First-principles data

Q: What does an optimally tuned hybrid (PBE-based, with a spin-orbit correction) give for orthorhombic SrYScTe4 (space group Pnma)?
A: The calculated excess of the least direct gap over the band gap, by the optimally tuned hybrid is 0.00 eV.

Q: What does HSE give for orthorhombic YAlGeO5 (space group Pbam) (temperature: 300)?
A: The lattice thermal conductivity in its best direction at 300 K by the Boltzmann equation in HSE06 is 11.40 W/(m K), the mean lattice thermal conductivity with one isotope of each element at 300 K by the Boltzmann equation in HSE06 is 10.19 W/(m K), the share of the heat-carrying phonons' scattering that is by four-phonon collisions at 300 K by the Boltzmann equation in HSE06 is 2.7 %, the free path beyond which half of the heat is carried at 300 K by the Boltzmann equation in HSE06 is 59.9 nm, the lattice thermal conductivity along a at 300 K by the Boltzmann equation in HSE06 is 8.38 W/(m K) and the lattice thermal conductivity along b at 300 K by the Boltzmann equation in HSE06 is 10.50 W/(m K).

Q: What does MPB, on r2SCAN with the gap of HSE06 give for monoclinic AuInSe2 (space group Cc)?
A: The least pitch of two waveguides at 1310 nm is 1157 nm.

Q: What does AMSET without the carriers' screening of phonons (r2SCAN's bands fitted to HSE06's, with spin-orbit coupling) give for YSb3Te6 (space group P21/m)?
A: The share of polar phonons in the pure crystal's scattering of electrons at 900 K is 94 %, the ratio of the best axis's peak power factor with electrons at 900 K by AMSET to the worst axis's at that doping is 1.3, the peak power factor with electrons at 900 K by AMSET along the best axis is 6.9 μW/(cm K²), the conductivity with 10¹⁹ electrons per cm³ at 900 K by AMSET is 16 S/cm and the mobility with 10¹⁹ electrons per cm³ at 900 K by AMSET is 7 cm²/(V s).

Q: What does r²SCAN give for the (100) surface plane of tetragonal BeZnGe2As4 (space group I-4)?
A: The surface energy is 1.07 J/m2.

Task: estimate the the Boltzmann equation for a metal (r2SCAN, scaled by Ziman's formula, with PBEsol's spin-orbit correction) result for CaTaN2 (space group R-3m).
Answer: phonon-limited resistivity at 77 K by Ziman's formula in r2SCAN, with any correction for spin-orbit coupling 11.09 μΩ cm

Task: estimate the r2SCAN, at 300 K with vibrations result for hexagonal HfZr7 (space group P-6m2).
Answer: volume at 300 K with vibrations by r2SCAN 23.52 Å³ per atom

Q: What does r2SCAN0 give for cubic Mg3HgTe4 (space group P-43m)?
A: The calculated band gap is 2.85 eV.

Task: estimate the HSE06+D3 result for Ba5In4Te4S7 (space group Imm2).
Answer: volume 30.2 Å³/atom
Experimentally, it has a volume of 31.43 Å³/atom (293 K, diffraction).

Q: What does r²SCAN give for rhombohedral Ba2SrTeO6 (space group R-3)?
A: The static permittivity is 16.5.

Q: What does r2SCAN, quasi-harmonic to first order give for B1 quicklime?
A: The mean linear thermal expansion at 300 K by r2SCAN is 11.57 10⁻⁶/K, the mean linear thermal expansion from 300 to 1000 K by r2SCAN is 13.0 10⁻⁶/K, the mean Grüneisen parameter at 300 K by r2SCAN is 1.57 and the thermal pressure coefficient at 300 K by r2SCAN is 3.94 MPa/K.
Experimentally, it has a linear thermal expansion coefficient of 13.8 10⁻⁶/K (rock salt) and a Grüneisen parameter of 1.27.

Q: What does r²SCAN give for the (110) surface of Fe4Al (space group I4/m)?
A: The surface energy is 2.39 J/m2.